Calculated properties

## tetragonal MnPt3Al2 (No. 123), Co_Pt (next to 8 Al and 4 Pt), 1/12 substitution
r²SCAN results
density of states within about 0.4 eV of the Fermi energy: 0.302 states/eV per atom
spin polarization around the Fermi energy: 6.30 %
net spin magnetisation per cell: 1.313 μ_B
largest single-site spin moment (m_max): 4.242 μ_B

## tetragonal WMo4Si3(101) surface (No. 140), 4.4-Å-thick slab
PET-OMat-S (machine-learned potential) results
specific surface energy: 2.2 J m-2

## Ba2Rh (P-3m1), neutral Rh interstitial, 36-atom cell, Rh-rich
r²SCAN results
remark: doubtful: the cells may differ in a second way, such as a distortion that only some of them made, so their differences needn't come from the stated change
defect formation enthalpy ΔH_f: 0.6 eV

## tetragonal TiVSn (No. 139)
HSE06 results
calculated band gap E_g: 0.0 eV

## rhombohedral MgY2CoO6(11-20) surface (No. 148), 8.1-Å-thick slab
r²SCAN results
EA: 5.4 eV

## monoclinic GaAlAsSb (No. 8), Ge_Ga (site 1 of 3), 1/9 substitution
HSE06 results
remark: doubtful: it includes the strain energy of another functional's geometry
substitutional energy: 1.4 eV

## rhombohedral CdHg3S2Te2(11-20) surface (No. 160), 6.6-Å-thick slab
HISS results
EA: 4.1 eV

## tetragonal V7Pt (No. 139)
MEAM (force field) results
compression modulus: 172 GPa

## Zr3TiN (R-3m), O substituting for N, 1 in 7
r²SCAN results
density of states within about 0.4 eV of the Fermi energy: 0.875 states/eV per atom

## Al2SiS (I-42d)
PET-OMat-S (machine-learned potential) results
compression modulus: 65 GPa

## hexagonal AlB2 (No. 191), Au_Al, doped with 12.5% gold
PBEsol results
density of states within about 0.4 eV of the Fermi energy: 0.153 states/eV per atom

## orthorhombic Cu2GeS3(100) surface (No. 36), 11.0-Å-thick slab
r²SCAN+rVV10 results
specific surface energy: 0.4 J m-2

## orthorhombic Pd3B (No. 62)
HSE06 results
density of states within about 0.4 eV of the Fermi energy: 0.285 states/eV per atom

## orthorhombic Ba5Sb4(001) surface (No. 64), 18.0-Å-thick slab
r²SCAN+SOC results
calculated min. direct gap: 0.828 eV

## NiAs-type ScTe(11-20) surface (No. 194), 18.2-Å-thick slab
PBEsol results
density of states within about 0.2 eV of the Fermi energy: 0.798 states/eV per atom

## CaInO2Cl (C2/m), (100) surface, 16.2 Å film
LDA results
ionization potential (IP): 6.6 eV

## orthorhombic Ta2WTiC4 (No. 65), neutral Ta_W, supercell of 32 atoms
r²SCAN results
average displacement of first-nearest-neighbor atoms away from the defect site: 0.002 angstrom
max. displacement of host atoms: 0.032 angstrom

## tetragonal CuInSe2 (No. 121)
PBEsol results
compression modulus: 22 GPa
expt.: CuInSe2 (I-42d): bulk modulus = 72 GPa (X-ray diffraction in a diamond anvil cell)

## orthorhombic ZrCu4Al8 (No. 71), neutral Vac_Al (12-fold site), 26-atom supercell, referenced to the pure elements
HSE06 results
remark: doubtful: it includes the strain energy of another functional's geometry
defect formation enthalpy ΔH_f: 0.0 eV

## tetragonal TiSiO4(001) surface (No. 113), 11.4-Å-thick slab
HSE06 results
ionization potential (IP): 6.1 eV

## tetragonal Mg3PtPd2(110) surface (No. 123), 12.7-Å-thick slab
MS-B86bl results
density of states within about 0.2 eV of the Fermi energy: 0.406 states/eV per atom

## rhombohedral Rh3Te8 (No. 148), Br_Te (4-fold site), 1/24 substitution
r²SCAN+rVV10 results
remark: doubtful: it includes the strain energy of another functional's geometry
substitutional energy: 0.4 eV

## cubic MgHfNi4 (No. 216), neutral Hf_Mg, supercell of 24 atoms
r²SCAN results
average displacement of first-nearest-neighbor atoms away from the defect site: 0.004 angstrom
max. displacement of host atoms: 0.066 angstrom

## tetragonal HfRhPtIn(100) surface (No. 119), 4.2-Å-thick slab
LDA results
density of states within about 0.2 eV of the Fermi energy: 0.449 states/eV per atom